{"formula": "Fe3Co4PtPd4 intermetallic", "sg": "Pmm2, No. 25", "case": "-0.75% biaxial strain parallel to (010)", "xc": "EAM (force field)", "cell volume per atom [Å³ per atom]": 12.8}
{"formula": "ordered YIn0.5Ga0.5O3", "sg": "P-3m1, No. 164", "xc": "GW (G0W0@PBE)", "theoretical smallest direct gap [eV]": 2.316}
{"formula": "YLaSi2O7", "sg": "C2", "xc": "rSCAN", "remark": "doubtful: it includes the strain energy of another functional's geometry", "formation energy per atom [eV per atom]": -3.44}
{"formula": "CeLaSb2Te2", "sg": "P4mm", "case": "-0.5% uniaxial strain along [100]", "xc": "DFT-PBEsol", "magnetic moment [μB/atom]": 0.10}
{"formula": "HfSnS4 (hafnium tin sulfide)", "sg": "P-3m1, No. 164", "xc": "GW (G0W0@PBE)", "theoretical E_gap [eV]": 1.82}
{"formula": "ordered Mg0.75Zn0.25O", "sg": "Pm-3m, No. 221", "case": "under +2.25% shear between [001] and [110]", "xc": "WC", "m_e* [mₑ]": 0.28}
{"formula": "CsRbPdHgI6", "sg": "P4_2/mmc, No. 131", "xc": "DFT-PBE", "formation energy per atom [eV per atom]": -0.89}
{"formula": "ordered Hf0.5Ti0.5CuGe", "sg": "I4mm, No. 107", "xc": "DFT-PBE", "DOS near E_F (about ±0.4 eV) [states/eV per atom]": 0.381}
{"formula": "CuS (copper sulfide)", "sg": "P4_2/mmc, No. 131", "case": "-1.5% strain applied along the [110] axis", "xc": "PBE+D4", "DOS near E_F (about ±0.2 eV) [states/eV per atom]": 0.385, "avg. Fermi velocity v_F [10⁵ m/s]": 6.271, "strain energy [meV atom⁻¹]": -0.041, "uniaxial stress (tension positive) [GPa]": 0.053}
{"formula": "AuTe2I", "sg": "Pmma, No. 51", "xc": "DFT-PBEsol", "cell volume per atom [Å³ per atom]": 29.9, "measured": "volume = 30.24 Å³/atom (diffraction)"}
{"formula": "TaNb2MoCo8 intermetallic", "sg": "R3m, No. 160", "case": "+1% biaxial strain parallel to (0001)", "xc": "DFT-PBEsol", "unit cell dimension a [Å]": 4.723, "cell parameter along the c axis [Å]": 22.77, "ρ_calc [g/cc]": 10.58, "mean nearest-neighbour distance [Å]": 2.441, "d_min(Nb–first shell) [Å]": 2.645, "largest Nb–ligand distance in the first coordination shell [Å]": 2.961}
{"formula": "Ba3SrNb2O9 (barium strontium niobium oxide)", "sg": "P6_3/mmc, No. 194", "xc": "HSE06@PBE", "theoretical smallest direct gap [eV]": 5.341}
{"formula": "AgCoZr2F11 (silver cobalt zirconium fluoride)", "sg": "P-1, No. 2", "xc": "PBE+U", "unit cell dimension a [Å]": 5.790, "length of lattice vector b [Å]": 5.836, "cell parameter along the c axis [Å]": 7.856}
{"formula": "Hg2BiI", "sg": "P3m1", "xc": "DFT-PBEsol", "DOS near E_F (about ±0.2 eV) [states/eV per atom]": 0.435, "avg. Fermi velocity v_F [10⁵ m/s]": 6.120}
{"formula": "tetragonal Ru2Ge3", "case": "+0.75% biaxial strain parallel to (001)", "xc": "DFT (LDA)", "remark": "doubtful: the gap is so narrow that the bands may be inverted", "harmonic mean of the directional hole effective masses [mₑ]": 0.282}
{"formula": "fcc Cu", "xc": "DFT-PBE", "density of states at the Fermi energy [states/eV per atom]": 0.295, "avg. Fermi velocity v_F [10⁵ m/s]": 11.27}
{"formula": "In2GaAs3", "sg": "P3m1", "xc": "SevenNet-0 (machine-learned potential)", "stiffness matrix element C44 [GPa]": 17.72, "Poisson's ratio ν_H in the Hill approximation": 0.312, "empirically predicted hardness H_V [GPa]": 3.006, "longitudinal wave speed c_L in a polycrystal [km s⁻¹]": 3.732, "transverse elastic wave velocity in the polycrystal [km s⁻¹]": 1.950, "Debye temperature from elastic constants [K]": 214.6}
{"formula": "Pb2SnTiO6 (lead tin titanium oxide)", "sg": "P4mm, No. 99", "xc": "DFT-HSE06", "theoretical E_gap [eV]": 3.50}
{"formula": "K2NaNb3S9 (potassium sodium niobium sulfide)", "sg": "P3m1, No. 156", "xc": "DFT-PBE", "ρ_calc [g/cc]": 3.086, "mean nearest-neighbour distance [Å]": 2.490, "unit cell dimension a [Å]": 6.907, "cell parameter along the c axis [Å]": 8.707, "average first-shell bond length around the S site [Å]": 2.279}
{"formula": "Cd2HgF6 (cadmium mercury fluoride)", "sg": "P-3m1, No. 164", "case": "+3% biaxial strain parallel to (0001)", "xc": "DFT-PBEsol", "m_e* [mₑ]": 0.37}
{"formula": "GaTe (gallium telluride)", "case": "2D slab, using the GaSe cell parameters", "xc": "DFT-PBE", "theoretical smallest direct gap [eV]": 2.242}
{"formula": "Pt3NiAl4 intermetallic", "sg": "R3, No. 146", "case": "+0.5% biaxial strain parallel to (0001)", "xc": "DFT-r2SCAN", "remark": "without LO-TO splitting", "maximum zone-center phonon frequency (no LO-TO splitting) [1/cm]": 366}
{"formula": "ordered GaTa0.5Nb0.5N2", "sg": "P3m1, No. 156", "case": "P3m1-ordered, unlike-pair fraction 10%", "xc": "DFT (LDA)", "remark": "doubtful: it includes the strain energy of another functional's geometry", "formation energy per atom [eV per atom]": -1.02}
{"formula": "GeSi3C", "sg": "R3m, No. 160", "case": "+3.6% biaxial strain parallel to (0001)", "xc": "DFT (LDA)", "DOS near E_F (about ±0.2 eV) [states/eV per atom]": 0.070}